Simulation summary

rhombohedral calcium hafnium chloride (CaHfCl$_6$) [R$\bar{3}$] | PBEsol | bulk modulus 16 GPa
trigonal Nb-Ta-Mo compound Nb$_4$Ta$_3$Mo$_2$ [P$\bar{3}$m1] | HSE06 | lowest optical phonon at the zone centre (negative if imaginary) 74.54 cm⁻¹
HfTi2Se6 [P-31c] | HSE06+D3(BJ) (remark: doubtful: it includes the strain energy of another functional's geometry) | energy relative to the P-31m order with 67% unlike pairs -0.673 meV/atom
monoclinic Co-Cu-Ni compound Co$_2$Cu$_5$Ni$_5$ [C2/m], -0.75% biaxial strain in the (001) plane | PBEsol | net moment 0.45 μB/atom
tetragonal AgCu$_2$SbTe$_4$ [I$\bar{4}$2m] | r2SCAN | energy of formation -0.08 eV/atom
Ta2Se [P4/nmm], -3% biaxial strain in the (001) plane, other dimensions held | HSE06+D3(BJ) | calculated band gap 0.00 eV; vs experiment: unstrained Ta2Se (P4/nmm): band gap 0 eV (a metal, no gap)
Be2CdHgSe4 [I-42m] | PBEsol | elastic constant C13 53.44 GPa | elastic constant C33 98.60 GPa | elastic constant C44 34.48 GPa | Poisson's ratio (Hill average) 0.317 | longitudinal speed of sound in a polycrystal 4.045 km/s | transverse speed of sound in a polycrystal 2.092 km/s
rhombohedral vanadium molybdenum fluoride (VMoF$_6$) [R$\bar{3}$] | HSE06 | energy of formation -2.98 eV/atom
trigonal Sc-Pd-Cu compound Sc$_3$Pd$_2$Cu [P$\bar{3}$m1] | MACE-MPA-0 (machine-learned potential) | elastic constant C44 34.27 GPa | Poisson's ratio (Hill average) 0.321 | longitudinal speed of sound in a polycrystal 4.663 km/s | transverse speed of sound in a polycrystal 2.394 km/s | elastic Debye temperature 305.0 K
orthorhombic lead tin selenide (Pb$_5$Sn$_2$Se$_7$) [Immm], Immm order with 29% unlike pairs | PBEsol | volume 27.8 Å³/atom
tetragonal Ba-Zn-Ga-Al compound BaZnGa$_2$Al [I$\bar{4}$m2] | TPSS | density of states within about 0.2 eV of the Fermi level 0.335 states/eV per atom
MnI3 [P63/mcm], spins 90° spiral | HSE06 | largest spin moment on one atom 4.193 μB